crystal	space group	system	measured	method	remark	ionisation energy [eV]
TlHgCl	-	thin film exposing the (100) face, ~9 Å thick, indexed on the ordered crystal's axes	-	HISS	-	5.24
(100)-oriented TiSrO$_{3}$ surface	#11	t$_{film}$ = 21.5 Å	TiSrO3 (cubic perovskite, Pm-3m): ionisation energy = 7.5 eV ((001) face, photoelectron spectroscopy)	PBEsol	-	5.53
Rb2SiH5F	I4mm	(100) surface, 11.4 Å film	-	HLE17	-	6.01
(100)-oriented RbFr$_{4}$Br$_{5}$ surface	#71	t$_{film}$ = 7.7 Å	-	HSEsol	-	5.91
Mg2CdSe3	Cc	(010) surface, 12.7 Å film	-	N12-SX	-	6.60
(110)-oriented SrHN surface	#63	t$_{film}$ = 12.0 Å	-	HISS	-	3.76
(010)-oriented InSbTe$_{4}$ surface	#12	t$_{film}$ = 4.3 Å	-	LDA	-	4.17
Gd$_{2}$O$_{3}$	-	thin film exposing the (0001) face, ca. 12 Å thick, outermost oxygen exchanged for selenium	-	LAK	-	6.68
Li2ZrO3	Cmmm	(100) surface, 6.3 Å film	-	LDA	-	4.68
(100)-oriented NaK$_{2}$SbO$_{4}$ surface	#82	t$_{film}$ = 6.1 Å	-	LDA	-	5.77
HgBr$_{2}$	#164	2D slab, thickness of 3 layers	-	LDA	-	7.12
(010)-oriented TiSiO$_{4}$ surface	#65	t$_{film}$ = 12.6 Å	-	HSE06	-	8.77
(010)-oriented InAgSTe surface	#9	t$_{film}$ = 13.0 Å	-	r²SCAN	-	5.70
(11$\bar{2}$0)-oriented AlGeO$_{3}$ surface	#162	t$_{film}$ = 7.3 Å	-	r²SCAN+D3(BJ)-ATM	-	7.55
HfSe$_{2}$	-	Te dopant on a Se site (TeSe) in a sheet, 1 out of 32	-	LDA	-	5.78
(010)-oriented Ga$_{2}$SSe$_{2}$ surface	#8	t$_{film}$ = 5.6 Å	-	HSE12s	-	6.65
(001)-oriented HfCu$_{2}$S$_{2}$Se surface	#12	t$_{film}$ = 13.3 Å	-	PBEsol	-	4.47
(10$\bar{1}$0)-oriented SrBa$_{2}$S$_{3}$ surface	#164	t$_{film}$ = 3.8 Å	-	PBEsol	-	3.46
(010)-oriented CuBaSbSe$_{3}$ surface	#11	t$_{film}$ = 4.1 Å	-	r²SCAN	-	4.58
(001)-oriented FeCa$_{2}$N$_{2}$ surface	#12	t$_{film}$ = 16.9 Å	-	r²SCAN	not the ground state	1.44
(10$\bar{1}$0)-oriented ThFr$_{2}$I$_{6}$ surface	#164	t$_{film}$ = 14.5 Å	-	HSE06	-	6.26
RhAsTe	P213	(001) surface, 12.3 Å film	-	HSE06	-	5.12
(100)-oriented GaB$_{2}$As$_{2}$Sb surface	#44	t$_{film}$ = 7.1 Å	-	r²SCAN+SOC	-	4.74
(311)-oriented alpha-CaF$_{2}$ surface	-	t$_{film}$ = 9.8 Å	CaF2 (Fm-3m): ionisation energy = 11.96 eV (printed as work function, Fermi energy plus half the gap)	r²SCAN+D4	-	7.78
Ga$_{4}$Te$_{2}$SeS	-	neutral Ga monovacancy (VGa) (site 5 of 8) in a sheet, 32-atom host supercell	-	HSEsol	doubtful	5.73
(11$\bar{2}$0)-oriented WZ AlAs surface	-	t$_{film}$ = 18.0 Å	AlAs (F-43m): ionisation energy = 6 eV	LDA	-	5.48
Ta2VO6	C2/m	(010) surface, 3.7 Å film	-	r²SCAN+rVV10	-	3.75
As$_{2}$O$_{3}$	-	Si dopant on an As site (SiAs) (site 2 of 2) in a sheet, 1 out of 8	-	HSE06	doubtful	5.55
Sb$_{6}$SeTe$_{8}$	#12	2D slab, thickness of 2 layers	-	TASK	-	4.64
(001)-oriented AgYS$_{2}$ surface	#113	t$_{film}$ = 16.3 Å	-	r²SCAN	-	5.37
(11$\bar{2}$0)-oriented Ga$_{2}$InN$_{2}$As surface	#156	t$_{film}$ = 3.6 Å	-	HSE06	-	5.98
(010)-oriented Sr$_{2}$ZnNBi surface	#11	t$_{film}$ = 6.3 Å	-	PBEsol	doubtful	3.67